| Compound | Symmetry | Case | Functional | Remark | Theoretical lowest direct band-gap energy E_dir [eV] | expt. |
|---|---|---|---|---|---|---|
| InGa2As3(100) slab | I-4m2, tetragonal | slab thickness = 6.2 Å | DFT-PBE | - | 0.803 | - |
| Pb2SSe(10-10) slab | R-3m, rhombohedral | slab thickness = 6.1 Å | DFT (LDA) | doubtful: the gap is so narrow that the bands may be crossed or inverted | 0.288 | bulk PbS0.5Se0.5 (alloy, Fm-3m): band gap = 0.33 eV (300 K) |
| In3Ga3Sb2As4(010) slab | Cm, monoclinic | slab thickness = 6.4 Å | DFT (r2SCAN) | - | 0.678 | - |
| R-Nb2O5 | C2/m | - | HSE06@PBE | - | 4.991 | Nb2O5 (orthorhombic, Pbam): band gap = 3.5 eV |
| zinc-blende SiGe(110) slab | F-43m, cubic | 7.9 Å film with H-terminated surfaces | HSE06@PBE | - | 1.866 | - |
| In3P2Sb | Imm2, orthorhombic | - | rSCAN | - | 0.284 | - |
| AgInGe2O6 | R-3, rhombohedral | - | HSE06@PBE | - | 2.871 | - |
| Al2PAs | R3m | (11-20) surface, 9.9 Å film | DFT-PBEsol | - | 1.196 | - |
| 2H-gallium arsenide(10-10) slab | - | slab thickness = 13.7 Å | DFT-PBEsol | - | 0.883 | bulk GaAs (cubic, F-43m): band gap = 1.42 eV (direct) |
| HfSSe | P3m1 | sheet, 2 layers | PBE0@PBE | - | 3.213 | - |
| α-quartz silica(0001) slab | - | slab thickness = 5.5 Å | DFT (LDA) | - | 3.729 | bulk SiO2 (P42/mnm): optical gap = 8.75 eV (single crystal, 290 K, optical absorption threshold) |
| InAlP2 | P3m1 | (11-20) surface, 14.0 Å film | HSE06@PBE | - | 2.389 | In0.5Al0.5P (zincblende random alloy, F-43m): smallest direct gap = 2.6 eV (film, low-temperature optical absorption) |
| PbCdS2(100) slab | Pmn2_1, orthorhombic | slab thickness = 5.8 Å | DFT (LDA) | - | 0.699 | - |
| GaS (gallium(II) sulfide) | P-6m2, hexagonal | 2D slab, thickness of 4 layers | HSE06@PBE | - | 2.613 | bulk GaS (phase not stated): smallest direct gap = 3.05 eV (single crystal, 77 K) |
| BaSrNF(11-20) slab | R3m, rhombohedral | slab thickness = 7.7 Å | HSE06@PBE | - | 1.536 | - |
| In4Se3S | C2/m, monoclinic | 2D slab, 1-layer | HSE06@PBE | - | 2.514 | - |
| HgZnF4(100) slab | Cmmm, orthorhombic | slab thickness = 14.0 Å | PBE0@PBE | - | 4.332 | - |
| CdZn2S2Se | Imm2, orthorhombic | - | HSE06@PBE | - | 2.076 | - |
| GeSb2Se2Te2 | R3m, rhombohedral | 2D slab, 1-layer | rev-vdW-DF2 | - | 0.877 | - |
| HfZrO4 (HZO) | Pc, monoclinic | - | PBE+rVV10L | - | 4.214 | - |
| In2SeS | P3m1 | sheet, 3 layers | PBEsol+D3(BJ) | - | 0.871 | - |
| wurtzite aluminum phosphide(10-10) slab | - | slab thickness = 13.4 Å | r²SCAN+rVV10 | - | 2.283 | bulk AlP (zincblende, F-43m): smallest direct gap = 3.62 eV (300 K, excitonic gap, photoluminescence) |
| ZnSiN2 (zinc silicon nitride) | R3m, rhombohedral | - | HSE06@PBE | - | 2.056 | - |
| LiBiO3 (lithium bismuthate) | R-3c, rhombohedral | (11-20) slab, slab thickness = 8.2 Å | TPSS | - | 0.272 | bulk LiBiO3 (Pccn): optical gap = 1.63 eV (diffuse reflectance) |